First-principles data

According to phonons at Γ and the response to a field (r²SCAN+U), CsCuO in Pnma (temperature: 600, bands: hse06, carriers: holes, doping: 19) has a static permittivity, as AMSET was given it of 7.9 and a polar phonon's effective energy of 17 meV.
According to linear response in r²SCAN, Mg7B10O2 in R-3m (spin-orbit: if heavy) has an electron-phonon coupling λ of 0.63.
According to r²SCAN, for the best-conducting or the mean polarisation, Ca5As3 in P63/mcm has a photon energy at which transitions between bands give an ε2 of 1 for the best-conducting or the mean polarisation of 0.97 eV.
At the G0W0 from r²SCAN level, SrO2 in C2/c (gap: G0W0) shows a calculated least direct gap by G0W0, before the exciton of 6.70 eV.
At the r2SCAN level, the (331) surface of LuZrPd6 in Fm-3m shows a surface energy of 1.95 J/m2.
According to r²SCAN+rVV10, the (110) surface of (SF3)(BF4) in P23 has a surface energy of 0.08 J/m2.
According to r²SCAN+rVV10, Sr2B6O11 in P-1 has a static dielectric constant of 5.0.
According to r²SCAN+rVV10, zavaritskite (BiOF) (remark: without LO-TO splitting) has a highest zone-center phonon of 541 cm-1.
According to HISS, ZnGaGeN3 in P21 has a calculated band gap by HISS of 4.02 eV. In experiments on ZnGaGeN3 (alloy, P63mc), the band gap is 3.03 eV (diffuse reflectance).
At the r2SCAN level, a (01-18)-oriented SrLa3Al6Th4Si6O10 surface in R3m shows a surface energy of 0.96 J/m2.
At the HSE06 level, LaPaO4 in P4/mmm shows a formation energy of -3.82 eV/atom.
At the r2SCAN level, Cu3AlS4 in I-42m shows a bulk modulus of 89 GPa.
According to r2SCAN, TbAlB4 in P6/mmm has a formation energy of -0.33 eV/atom.
According to r2SCAN, LaP in P63/mmc has a density of 5.02 g/cm³, an energy above competing phases of 29 meV/atom and a cohesive energy of 5.45 eV/atom. Experimentally, LaP (Fm-3m) has a density of 5.22 g/cm³ and a cohesive energy of 1050 kJ/mol (heats of formation).
According to r²SCAN+rVV10, InGeTe2 in R-3m has a formation energy of -0.19 eV/atom.
According to Meep, on r²SCAN, LaRu2RhB2 in Cmmm has a wire-grid extinction ratio at 365 nm of 36.3 dB and a wire-grid transmittance at 365 nm of 64 %.
According to r2SCAN, LaPa7O19 in P-6c2 has a volume of 15.8 Å³/atom.
According to r2SCAN, La2Bi4O9 in C2 has a density of 8.25 g/cm³, an energy above competing phases of 58 meV/atom and a cohesive energy of 4.92 eV/atom.
At the r2SCAN level, CsVO3 in Pbcm shows a formation energy of -2.56 eV/atom.
According to r2SCAN, the (010) surface of Ti2PoO6 in Pnma has an ionization potential of 6.69 eV.
According to r²SCAN+rVV10, CsPrMgS3 in Cmcm has a bulk modulus of 28 GPa.
At the r2SCAN level, Rb2Mo2O7 in P-3m1 shows a magnetic moment of 0.00 μB/atom.
According to r²SCAN+D4, Ga4Ge3SiSe4 in R-3m has a density of 4.87 g/cm³ and an energy above competing phases of 6 meV/atom.
At the r2SCAN level, a (310)-oriented Gd3ZnO surface in Pm-3m shows a surface energy of 1.02 J/m2.
According to AMSET without the carriers' screening of phonons (r²SCAN's bands fitted to HSE06's, with spin-orbit coupling), Ca3La7Ce3N13 in R3 (temperature: 600, bands: hse06, carriers: electrons, doping: 19) has a mobility of electrons at 600 K by AMSET of 17 cm²/(V s), a mobility of electrons at 600 K by AMSET along the second-best axis of 16 cm²/(V s), a share of polar phonons in the pure crystal's scattering of electrons at 600 K of 95 %, a rate at which polar phonons scatter electrons in the pure crystal at 600 K of 162.4 per ps, a mobility with 10¹⁹ electrons per cm³ at 600 K by AMSET of 17 cm²/(V s) and a conductivity with 10¹⁹ electrons per cm³ at 600 K by AMSET of 27 S/cm.
At the r2SCAN level, CoNi4Be8 in R-3m shows a density of 5.51 g/cm³, an energy above competing phases of 32 meV/atom, a cohesive energy of 4.47 eV/atom and a states at Fermi level of 0.32 per eV per atom.
At the r²SCAN+rVV10 level, Ba2CdTe4 in Pc shows a shear modulus of 18 GPa and a Young's modulus of 45 GPa.
According to r²SCAN+rVV10, Hf2Ge3 in Pmmn has a volume of 17.8 Å³/atom.
At the r2SCAN level, a (0001)-oriented Na2Ta3S6 surface in R32 shows a surface energy of 0.47 J/m2.
According to r2SCAN, In4Se3 in Pnnm has a magnetic moment of 0.00 μB/atom.
At the r2SCAN level, a (101)-oriented FeCoGe2 surface in P21 shows a surface energy of 1.15 J/m2.
At the strained cells' levels (r²SCAN, without spin-orbit coupling) level, AlGeO2N in Cc (temperature: 300, bands: hse06, carriers: electrons, doping: 19) shows an electrons' deformation potential of 6.8 eV.